Within HSE06, rhombohedral Ga2O3 in R-3 is found to have a calculated band gap of 4.25 eV. In the lab, Ga2O3 (beta, monoclinic, C2/m) shows a band gap of 4.71 eV (single crystal, optical transmission).

a (120)-oriented orthorhombic Cs3AsTe4 surface in Pnma was studied in r2SCAN+rVV10, where its surface formation energy equals 0.26 J/m².

orthorhombic Ba6Hf5TaO17N in Pmmm was studied in r2SCAN, where its magnetic moment equals 0.00 μB per atom.

tetragonal Ca3MgS4 in P4/mmm was studied in r2SCANh, where its magnetic moment equals 0.00 μB per atom.

WSi2 in P6222 was studied in r2SCAN, where its shear modulus G equals 192 GPa and its E equals 454 GPa. Experimentally, WSi2 (I4/mmm) has a shear modulus of 204 GPa. Experimentally, WSi2 (tetragonal, I4/mmm) has a Young's modulus of 438 GPa.

Within HSE06+D3, rhombohedral GeSbTe3 in R-3 is found to have a calculated band gap of 0.38 eV.

tetragonal PdPt3S4 in P42/m was studied in HSE06, where its mean atomic volume equals 17.2 Å3/atom.

CsNaCaI3Br in Pnma was studied in a fit to the RPA's screening (on r2SCAN's bands), where its inverse screening length equals 1.14 Å⁻¹.

monoclinic Mn5Fe3Si16 in Cm was studied in r2SCAN+DMFT at 600 K with a fixed double counting, paramagnetic, from the conductivity under 0.5 eV, where its effective plasma frequency ω_p from the DMFT optical spectral weight below 0.5 eV equals 2.23 eV.

Within r2SCAN, rhombohedral NaAgIn2Se4 in R-3m (temperature: 300) is found to have a lattice thermal conductivity along the c axis at room temperature (BTE, r2SCAN) of 0.51 W/(m·K).

rhombohedral TiGeCl6 in R3 was studied in r2SCAN, where its optical dielectric constant calculated with r2SCAN equals 4.99.

Within an optimally tuned hybrid (PBE-based, with a spin-orbit correction), CdGeP2 chalcopyrite is found to have a min. direct gap minus E_g (optimally tuned hybrid DFT) of 0.00 eV.

Within r2SCAN, a (10-17)-oriented rhombohedral Ti3B2N2 surface in R-3m is found to have a vacuum work function of 3.52 eV.

Within r2SCAN+rVV10, tetragonal GaBi in P4/nmm is found to have a density ρ of 8.37 g/cm^3, a signed distance to the hull of all other phases (positive above) of 77 meV/atom, a cohesive energy of 2.71 eV atom⁻¹ and a DOS(E_F) of 0.31 per eV per atom.

Within r2SCAN, a (10-17)-oriented rhombohedral CdAlGe3Si3AsS surface in R3m (remark: may be polar) is found to have a surface formation energy of 1.11 J/m².

orthorhombic TlBa2PbO6 in Pmna (start: r²SCAN) was studied in G₀W₀@r2SCAN, where its quasiparticle renormalization factor Z at E_F from G₀W₀ on top of r²SCAN equals 0.55, its reduction in band dispersion at E_F by G₀W₀ corrections to r²SCAN equals -6 % and its occupied bandwidth from G₀W₀ on top of r²SCAN equals 11.93 eV.

Ba2HfTiO6 in P4/mmm was studied in r2SCAN, where its mean atomic volume equals 13.7 Å3/atom.

cubic Au3Sn2Si3P6 in I-43m was studied in HSE06, where its calculated minimum direct energy gap equals 0.29 eV.

monoclinic Cs3KPdPtC4 in Cm was studied in r2SCAN, where its incompressibility equals 34 GPa.

Within r2SCAN+rVV10, cubic Li2Cd3Te4 in P-43m is found to have a density ρ of 5.18 g/cm^3, a signed distance to the hull of all other phases (positive above) of 16 meV/atom and a cohesive energy of 2.64 eV atom⁻¹.

PdBr2 in Pnnm (temperature: 600, bands: hse06, doping: 19) was studied in Boltzmann transport at a constant relaxation time (r2SCAN's bands fitted to HSE06's, with spin-orbit coupling), where its S (n_e = 10¹⁹ cm⁻³, T = 600 K, constant τ) equals -619 uV/K, its transport effective mass at an electron density of 10¹⁹ cm⁻³ and 600 K equals 1.49 m0, its electron Fermi-surface complexity factor (carrier density 10¹⁹ cm⁻³, T = 600 K) equals 8.4, its maximum n-type power factor at 600 K (τ = 10 fs) equals 91.1 μW/(cm K²), its n-type PF_max (best axis, 600 K, τ = 10 fs) equals 265.2 μW/(cm K²) and its ratio of the maximum n-type power factor along the best axis to the worst-axis power factor at the same carrier concentration and 600 K equals 73.2.

Within r2SCAN, Y2S3 in Pnma is found to have a shear modulus G of 45 GPa and an E of 113 GPa.

Re3Mn in P63/mmc was studied in r2SCAN, where its incompressibility equals 304 GPa.

Within r2SCAN, orthorhombic InGa5N6 in Pmc21 is found to have a magnetic moment of 0.00 μB per atom.